Volume: calculated and measured

CsSmCdSe3 (Cmcm): calculated: DFT (LDA) 29.81 Å³/atom; PBE+D3 31.67 Å³/atom; PBE0 33.18 Å³/atom; B3LYP 35.39 Å³/atom; MS2 32.42 Å³/atom; RPBE 36.14 Å³/atom; hybrid DFT (HSE06) 33.28 Å³/atom; DFT-PBEsol 31.34 Å³/atom | measured: 31.66 Å³/atom (153 K, diffraction)
SbAsF8 (P21/m): calculated: r2SCAN+rVV10 14.8 Å³/atom; r2SCAN+D4 14.41 Å³/atom | measured: 15.48 Å³/atom (diffraction)
BaTb2PdO5 (P4/mbm): calculated: DFT-PBEsol 13.72 Å³/atom; SevenNet-l3i5 (machine-learned potential) 14.41 Å³/atom; DFT (r2SCAN) 13.96 Å³/atom | measured: 14.06 Å³/atom (diffraction)
C4H8O8V (Aea2): calculated: r2SCAN+U+rVV10 9.45 Å³/atom | measured: 9.94 Å³/atom (293 K, diffraction)